DFT results

According to LAK, an O-on-C substitution (OC) in Nb2CP in P63/mmc (substituted fraction x = 1/8) (remark: doubtful: it includes the strain energy of another functional's geometry) has a substitution energy of -1.30 eV. According to B3LYP, ordered In0.5Ga0.5As0.5Sb0.5(11-20) surface in P3m1 (thickness t = 10.7 Å) has a theoretical smallest direct gap of 1.665 eV. According to DFT (PBEsol), chalcopyrite AgInSe2(110) surface (thickness t = 4.3 Å) has a surface energy of 0.30 J/m². According to PBEsol+D3(BJ), Te2GeO6(010) surface in P21/c (thickness t = 6.9 Å) has an ionization energy of 6.53 eV. At the DFT (PBE) level, the (11-20) surface of CoCuSi4 in R-3m (7.7 Å film) shows a work function of 4.57 eV. According to DFT (PBEsol), the (001) surface of TiGeO4 in I41/a (7.7 Å film) has an electron affinity of 4.69 eV. According to DFT (PBEsol), wurtzite GaN(10-10) surface in P63mc (thickness t = 8.3 Å) has an ionization energy of 5.74 eV. Experiment gives GaN (P63mc) an ionisation energy of 7.5 eV (p-type; sum of electron affinity and band gap). At the DFT (PBE) level, Sc substituting for Ti in TiNiSi2 in P4/mmm (1 in 8) shows a density of states within about 0.4 eV of the Fermi level of 0.531 states/eV per atom. At the DFT (r2SCAN) level, La2HfTiO7 in Imma shows a mean distance from Hf to its 6 nearest neighbours of 2.080 Å. According to DFT (PBE), a (100) slab of Zr3Si2 (ca. 11 Å thick, outermost silicon exchanged for gallium) has a density of states within about 0.2 eV of the Fermi level of 1.059 states/eV per atom. At the r²SCAN+D3(BJ) level, a two-dimensional (2D) nanosheet of ZrSnS4 in P2/m (3L) shows an ionization energy of 6.90 eV. At the DFT (PBEsol) level, YGaAlN3 in P21 shows a lattice constant a of 5.808 Å, a lattice constant b of 5.163 Å, a lattice constant c of 5.858 Å, a density of 4.952 g/cm³, a mean distance to the nearest neighbour of 1.956 Å and a β of the conventional cell of 119.7 °. According to DFT (r2SCAN), InBNP(11-20) surface in P3m1 (thickness t = 8.4 Å) has a surface energy of 0.75 J/m². According to DFT (PBEsol), KYCdAs2 in Cmc21 has a volume of 26.1 Å³ per atom. At the DFT (PBEsol) level, InGaAlN3 in Cm shows an electron effective mass of 0.16 electron masses. According to DFT (PBEsol), a neutral Sc-on-Al antisite (ScAl) in ordered Sc0.75Al0.25N in R-3m (32-atom host supercell) has a mean outward shift of the defect site's first shell of neighbours of 0.065 Å and a largest shift of a host atom of 0.068 Å. At the DFT (PBE) level, ordered In0.5Ga0.5P0.5Sb0.5(11-20) surface in R3m (thickness t = 6.4 Å) shows a surface energy of 0.33 J/m². At the DFT (PBE) level, TaAl(10-10) surface in R-3m (thickness t = 5.9 Å) shows a density of states within about 0.2 eV of the Fermi level of 0.877 states/eV per atom. According to SevenNet-0 (machine-learned potential), Cd substituting for Pd in Pd in Fm-3m (1 in 27) has a substitution energy of -0.85 eV. According to DFT (PBE), a neutral Si vacancy (VSi) (next to 6 Ni and 3 Pd) in PdNiSi in P31m (27-atom host supercell) has a density of states within about 0.4 eV of the Fermi level of 0.467 states/eV per atom. At the DFT (PBE) level, AgHF2(11-20) surface in R-3m (thickness t = 5.6 Å) (remark: doubtful: it includes the strain energy of another functional's geometry) shows a surface energy of 0.15 J/m². According to DFT (LDA), rock-salt SnP has a density of states within about 0.4 eV of the Fermi level of 0.354 states/eV per atom. According to MACE-MPA-0+D3(BJ) (machine-learned potential), AlAsO4 in I-4 has a volume of 16.6 Å³ per atom. In the lab, AlAsO4 (P3121) shows a volume of 13.68 Å³/atom (diffraction). At the DFT (PBEsol) level, a neutral O vacancy (VO) (site 2 of 2) in SrTiO3 in Amm2 (30-atom host supercell) (remark: doubtful: the moment doesn't fit the electron count, so bands are partly filled on this k-mesh) shows a net spin moment of the cell of 1.084 μB and a largest spin moment on one atom of 0.128 μB.